Calculated properties

Q: What does PET-OMat-S+D3(BJ) (machine-learned potential) give for YAlCl6 in C2 (+2% biaxial strain in the (001) plane)?
A: The V/N is 26.9 Å^3/atom.

Q: What does DFT-r2SCAN give for Sc4In3N7 in I4/mmm?
A: The a-axis length is 3.235 Å, the c-axis length is 32.13 Å, the ρ is 6.146 g/cc, the mean nearest-neighbour distance is 2.243 Å, the min. Sc–1NN distance is 2.209 Å and the maximum first-shell bond length around scandium is 2.301 Å.

Task: estimate the PET-OMat-S (machine-learned potential) result for GaAl5P5N in P3m1.
Answer: V/N 19.1 Å^3/atom

Task: estimate the r²SCAN+rVV10 result for Ge2Sn2Se3Te in Amm2.
Answer: V/N 25.9 Å^3/atom

Q: What does DFT-HSE06 give for CaGe2O5 in P-1 (at 3 GPa)?
A: The calculated lowest direct band-gap energy E_dir is 4.876 eV.

Task: estimate the DFT-r2SCAN result for Fe6InGe in P4/mmm (+1.5% shear strain between [110] and [001]).
Answer: mean density of states in a window of roughly ±0.2 eV centred on E_F 0.432 states/eV per atom, spin polarisation of the electronic states near the Fermi level 1.54 % and highest spin magnetic moment among all atomic sites 2.642 Bohr magnetons

Task: estimate the HSE06+D3 result for gamma-gallium selenide (+1.6% uniaxial strain along [1-100]).
Answer: calculated E_gap 1.74 eV
Experimentally, unstrained GaSe (R3m) has a band gap of 2.0 eV.

Q: What does DFT-r2SCAN give for CrRh2Te4 in C2/m?
A: The total magnetic moment per atom is 0.57 μB per atom.

Task: estimate the MACE-MPA-0 (machine-learned potential) result for ordered Hf0.75Zr0.25Ru in C2/m.
Answer: V/N 17.2 Å^3/atom

Q: What does vdW-DF-cx give for Ni3Tl2Se2 in R-3m?
A: The mean density of states in a window of roughly ±0.2 eV centred on E_F is 0.787 states/eV per atom.

Task: estimate the HSE06+D3 result for C4H4O2 in P21 (+1% biaxial strain in the (001) plane).
Answer: V/N 10.3 Å^3/atom
As measured, unstrained C4H4O2 (P21) has a volume of 10.77 Å³/atom (262 K, diffraction).

Task: estimate the HISS+SOC result for CuInSn in C2/m (on the lattice of AuInSn).
Answer: mean density of states in a window of roughly ±0.2 eV centred on E_F 0.410 states/eV per atom

Task: estimate the DFT-HSE06 result for Zr5Ta in P-62m (on the lattice of Ti5Ta).
Answer: mean density of states in a window of roughly ±0.2 eV centred on E_F 0.848 states/eV per atom

Q: What does DFT (LDA) give for TiRhAuSn in F-43m?
A: The mean density of states in a window of roughly ±0.2 eV centred on E_F is 0.732 states/eV per atom and the average v_F is 3.007 10⁵ m/s.

Task: estimate the DFT-r2SCAN result for In3BP4 in Imm2.
Answer: mean density of states in a window of roughly ±0.2 eV centred on E_F 0.045 states/eV per atom

Task: estimate the DFT-HSE06 result for Li2Ga2O3Te in C2.
Answer: formation energy -1.67 eV/atom